{"compound": "Janus SnSSe", "space_group": "P3m1, #156", "system": "biaxial ε∥ = -0.5%, (0001) plane", "lab value": "SnSSe (alloy, P-3m1): band gap = 1.59 eV (nanostructure, diffuse reflectance)", "method": "GW (G0W0@PBE)", "computed band gap [eV]": 1.33}
{"compound": "ordered Cs0.5K0.5Cl", "space_group": "Cmcm, #63", "method": "PBE", "electron effective mass [electron masses]": 0.45}
{"compound": "GePbCSn", "space_group": "P3m1", "system": "-1.5% biaxial strain in the (0001) plane", "method": "PBE", "remark": "doubtful", "density of states within about 0.2 eV of the Fermi level [states/eV per atom]": 0.271, "mean Fermi velocity [10⁵ m/s]": 4.031}
{"compound": "indium aluminum oxide (InAlO3)", "space_group": "P63/mmc, #194", "method": "MACE-MPA-0 (machine-learned potential)", "elastic constant C44 [GPa]": 115.3, "Poisson's ratio (Hill average)": 0.290, "longitudinal speed of sound in a polycrystal [km/s]": 7.257, "transverse speed of sound in a polycrystal [km/s]": 3.949, "elastic Debye temperature [K]": 585.7}
{"compound": "HfSiN2O", "space_group": "Cc, #9", "method": "MACE-MPA-0 (machine-learned potential)", "remark": "without LO-TO splitting", "highest zone-center phonon [cm⁻¹]": 921}
{"compound": "tungsten niobium carbide (WNbC)", "space_group": "P3m1, #156", "system": "at the lattice parameters of TaNbC", "method": "WC", "computed band gap [eV]": 0.00}
{"compound": "MnFeNi6 intermetallic", "space_group": "P4/mmm, #123", "method": "MEAM (force field)", "remark": "without LO-TO splitting", "highest zone-center phonon [cm⁻¹]": 309}
{"compound": "MgB2Si2", "space_group": "Pnnm, #58", "method": "PBEsol", "remark": "without LO-TO splitting", "highest zone-center phonon [cm⁻¹]": 747}
{"compound": "Ca2CdSnS4", "space_group": "P4/mmm", "method": "LDA", "density of states within about 0.2 eV of the Fermi level [states/eV per atom]": 0.086}
{"compound": "wolframite-type ScTaO4", "space_group": "P2/c", "system": "-1% uniaxial strain along [100]", "method": "PBE", "volume [Å³ per atom]": 11.9}
{"compound": "SnGe2SiO8", "space_group": "Imm2, #44", "method": "r2SCAN", "volume [Å³ per atom]": 9.6}
{"compound": "ordered Al0.75In0.25N", "space_group": "Pm-3m, #221", "system": "under 6 GPa pressure", "method": "PBEsol+D3(BJ)", "electron effective mass [electron masses]": 0.36}
{"compound": "MoWS2Te2", "space_group": "P-6m2, #187", "system": "biaxial ε∥ = -0.75%, (0001) plane", "method": "PBE+D3(BJ)", "remark": "without LO-TO splitting", "highest zone-center phonon [cm⁻¹]": 408}
{"compound": "lead silicide (PbSi2)", "space_group": "P3m1, #156", "method": "MS2", "density of states within about 0.4 eV of the Fermi level [states/eV per atom]": 0.198}
{"compound": "ZnAl2CGe", "space_group": "P3m1, #156", "method": "PBEsol", "density of states within about 0.2 eV of the Fermi level [states/eV per atom]": 0.411}
{"compound": "gallium aluminum nitride (Ga2AlN3)", "space_group": "P3m1, #156", "system": "ordered P3m1 structure with 33% unlike-atom pairs", "method": "PBEsol", "formation energy [eV per atom]": -0.90}
{"compound": "beta-HgS", "space_group": "F-43m", "lab value": "density = 7.7 g/cm³ (zincblende, 300 K), a = 5.85 Å (zincblende, 300 K)", "method": "PBEsol", "density [g/cm³]": 7.567, "mean distance to the nearest neighbour [Å]": 2.550, "lattice constant a [Å]": 5.889, "mean distance from the Hg site to its 4 nearest neighbours [Å]": 2.550}
{"compound": "strontium palladium arsenide (SrPd2As2)", "space_group": "I4/mmm, #139", "system": "biaxial ε∥ = +3%, (001) plane", "method": "PBE", "remark": "doubtful: the k-mesh, or the interpolation on it, may be too coarse", "density of states within about 0.2 eV of the Fermi level [states/eV per atom]": 0.405}
{"compound": "lithium lutetium aluminum sulfide (LiLu4AlS8)", "space_group": "F-43m, #216", "method": "optB88-vdW", "volume [Å³ per atom]": 22.8}
{"compound": "potassium tantalum niobium oxide (K6TaNbO16)", "space_group": "C2, #5", "system": "ε_biax = -3% in the (001) plane, all other strains zero", "method": "PBE", "computed smallest direct gap [eV]": 3.092}
{"compound": "gold", "space_group": "Fm-3m, #225", "lab value": "C44 = 40 GPa (single crystal), Poisson's ratio = 0.42 (hard drawn), longitudinal speed of sound = 3240 m/s, or 3.24 km/s (293 K, hard drawn), transverse speed of sound = 1.2 km/s (approximate), Debye temperature = 170 K (fcc)", "method": "r2SCAN", "elastic constant C44 [GPa]": 27.02, "Poisson's ratio (Hill average)": 0.441, "longitudinal speed of sound in a polycrystal [km/s]": 3.115, "transverse speed of sound in a polycrystal [km/s]": 1.013, "elastic Debye temperature [K]": 132.0}
{"compound": "SnGe3Se3Te", "space_group": "Pm", "method": "rev-vdW-DF2", "computed band gap [eV]": 0.30}
{"compound": "cotunnite hafnium(IV) oxide", "space_group": "Pnma, #62", "system": "biaxial ε∥ = +1%, (010) plane", "lab value": "unstrained HfO2 (phase not stated): smallest direct gap = 5.9 eV", "method": "HSE06@PBE", "computed smallest direct gap [eV]": 4.995}
{"compound": "In3AlP2Sb2", "space_group": "R3m, #160", "method": "SevenNet-l3i5+D3(BJ) (machine-learned potential)", "formation energy [eV per atom]": -0.09}
{"compound": "double perovskite Ba2ScTaO6", "space_group": "Fm-3m", "lab value": "band gap = 4.66 eV (powder, diffuse reflectance)", "method": "HSE06", "computed band gap [eV]": 4.68}
{"compound": "niobium tungsten silicide (NbWSi)", "space_group": "P-62m, #189", "method": "PET-OMat-S (machine-learned potential)", "lowest optical phonon at the zone centre (negative if imaginary) [cm⁻¹]": 69.18}
{"compound": "cobalt nickel oxide (CoNiO2)", "space_group": "P2/m, #10", "system": "biaxial ε∥ = -3%, (010) plane", "method": "PBE", "lattice constant a [Å]": 2.941, "lattice constant b [Å]": 3.012, "lattice constant c [Å]": 4.126, "density [g/cm³]": 6.797, "mean distance to the nearest neighbour [Å]": 2.063, "shortest distance from Co to its first shell of neighbours [Å]": 2.063}
{"compound": "ordered Ga0.5Al0.5N", "space_group": "P3m1, #156", "system": "biaxial ε∥ = +2%, (11-20) plane", "method": "PBEsol", "strain normal to the (11-20) plane [%]": -1.132}
{"compound": "zirconium tantalum tungsten carbide (ZrTa2WC4)", "space_group": "Cmmm, #65", "system": "biaxial ε∥ = +2%, (010) plane", "method": "PET-OMat-S (machine-learned potential)", "volume [Å³ per atom]": 11.8}
{"compound": "yttrium scandium gallium oxide (YScGa2O6)", "space_group": "P21/c, #14", "method": "LDA", "hole mass (harmonic mean over directions) [m_e]": 1.128}
{"compound": "tantalum vanadium selenide (Ta3VSe8)", "space_group": "P3m1, #156", "method": "PBE", "density of states within about 0.4 eV of the Fermi level [states/eV per atom]": 0.596, "spin polarisation near the Fermi level [%]": -6.62, "largest spin moment on one atom [μB]": 1.174}
{"compound": "ordered Zr0.5Ti0.5O2", "space_group": "P-4m2, #115", "lab value": "ZrTiO4 (Pbcn): formation enthalpy = -2024.1 kJ/mol (298 K)", "method": "LDA", "formation energy [eV per atom]": -3.53}